First-principles data

- AgLaSn (P4/nmm): MACE-MPA-0 (machine-learned potential) E_f -0.62 eV/atom
- La₆As₂SbBi₃ (C2/m, monoclinic), at 1.5 GPa: PBEsol lowest zone-center optical phonon frequency (negative if imaginary) 44.38 cm-1
- VCdI₄ (C2/m, monoclinic): optB88-vdW electron band mass 0.45 mₑ
- AuPt₂Zn (I4̄m2, tetragonal): PBEsol density of states within about 0.2 eV of the Fermi energy 0.584 states/eV per atom, mean carrier speed at the Fermi energy 4.249 10⁵ m/s, Hill shear modulus 42.90 GPa, modulus of elasticity (Hill average) 120.5 GPa, C11 237.1 GPa, C12 199.8 GPa
- Rb₂CdHgSb₂ (P6̄m2, hexagonal): PBEsol computed E_gap 0.00 eV
- LaNi₂P₂ (I4/mmm, tetragonal), at 6 GPa: HSE06 (remark: without LO-TO splitting) ω_max(Γ) 348 cm-1
- V₆WSi (Pm3̄, cubic): PBEsol incompressibility 213 GPa
- Hf₂RuPd (Fm3̄m, cubic): r2SCAN E_f -0.69 eV/atom
- La2Mn2O3Te2 (I4/mmm): r2SCAN lowest zone-center optical phonon frequency (negative if imaginary) 61.33 cm-1
- LaYO₃ (P6₃/mmc, hexagonal): r2SCAN+rVV10 mean atomic volume 16.6 Å³/atom
- ScCuSTe (C2/m, monoclinic): PBEsol θ_D^el 284.3 K
- GaAl₄As₅ (I4̄, tetragonal): PBEsol ε(0) 12.2
- Heusler TiPd₂Sn: SCAN density of states within about 0.2 eV of the Fermi energy 0.572 states/eV per atom, mean carrier speed at the Fermi energy 3.877 10⁵ m/s
- α-Pt₂Si, (100)-plane biaxial strain: -1.2%: HSE06 computed E_gap 0.00 eV
- HfCo₂Ag (P4/mmm, tetragonal): rSCAN density of states within about 0.4 eV of the Fermi energy 0.461 states/eV per atom, spin polarisation of the electronic states near the Fermi level -69.16 %, largest single-site spin moment (m_max) 0.780 Bohr magnetons
- BaAl₂O₄ (Ama2, orthorhombic), (001)-plane biaxial strain: +2%: DD-RSH-CAM computed E_gap 7.72 eV [experiment: BaAl2O4 (P63): optical gap = 6.5 eV (roughly, at 10 K, by ultraviolet excitation spectroscopy, on a powder)]
- CdInBiSe (R3m, rhombohedral): r2SCAN E_f -0.36 eV/atom
- MgPd₅P (P4/mmm, tetragonal): HSE06 computed E_gap 0.00 eV
- LaAgBi2 (P4/nmm): N12 (remark: doubtful: it relaxed to a cell whose proportions differ from the given one's by over 8%) C33 74.22 GPa, C44 37.17 GPa, Poisson's ratio from the Hill-averaged bulk and shear moduli 0.275, polycrystalline P-wave velocity 3.180 km s⁻¹, polycrystalline shear wave velocity 1.771 km s⁻¹, θ_D^el 194.7 K
- RbKZnSn (P2₁/m, monoclinic), (001)-plane biaxial strain: +3.6%: r2SCAN+D3(BJ)-ATM strain energy 4.094 meV atom⁻¹, mean in-plane stress (negative in compression) 0.489 GPa
- InSBr (C2/m, monoclinic): rVV10 lowest zone-center optical phonon frequency (negative if imaginary) 31.20 cm-1
- ZnSiO₃ (R3c, rhombohedral): r2SCAN density 5.612 g cm⁻³, ⟨d_NN⟩ 1.817 Å, a 4.845 Å, c-axis lattice parameter 12.36 Å, ⟨d_NN⟩ (Si site, 6-fold coordination) 1.803 Å [experiment: ZnSiO3 (amorphous): density = 3.86 g/cm³ (glass)]
- Mg₅CdPt₄Au₂ (I4/mmm, tetragonal): PBEsol (remark: without LO-TO splitting) ω_max(Γ) 319 cm-1
- Hf2MoC3 (P-3m1): OFR2 density of states within about 0.2 eV of the Fermi energy 0.228 states/eV per atom
- chalcopyrite AgAlSe₂, at 1.5 GPa: PBEsol+D3(BJ) mean atomic volume 22.9 Å³/atom [experiment: AgAlSe2 (I-42d) at ambient pressure: volume = 23.83 Å³/atom (diffraction)]
- AlIn3NP3 (Cm), +2.4% shear strain between [100] and [010]: r2SCAN (remark: doubtful: the gap is so narrow that the bands may be crossed or inverted) computed lowest direct band-gap energy E_dir 0.098 eV
- CsRbLi₂Zn₂O₄ (C222, orthorhombic): AM05+U (remark: doubtful: it includes the strain energy of another functional's geometry) energy of mixing ΔE_mix (reference states: RbLiZnO₂ and CsLiZnO₂, both in space group I4̄m2) 1.178 meV atom⁻¹
- Ir₃Cu (R3̄m, rhombohedral), keeping the Ir₃Pt lattice: PBEsol density of states within about 0.2 eV of the Fermi energy 0.886 states/eV per atom, mean carrier speed at the Fermi energy 5.111 10⁵ m/s
- Hg₃PtSn₈ (Pm3̄m, cubic): SevenNet-l3i5 (machine-learned potential) lowest zone-center optical phonon frequency (negative if imaginary) 26.78 cm-1
- ZrAs₂O₆F₂ (P3̄m1, trigonal), at 8 GPa: PET-OMAD-S+D3(BJ) (machine-learned potential) (remark: without LO-TO splitting) ω_max(Γ) 1032 cm-1
- Mg4GeSe5 (I4/m), +1.5% biaxial strain in the (001) plane, other dimensions held: PBEsol lowest zone-center optical phonon frequency (negative if imaginary) 63.85 cm-1, average high-frequency dielectric constant 11.03, directionally averaged long-wavelength refractive index 3.322
- CaRh₂TlSi (I4mm, tetragonal), at 5 GPa: HSE12s computed E_gap 0.00 eV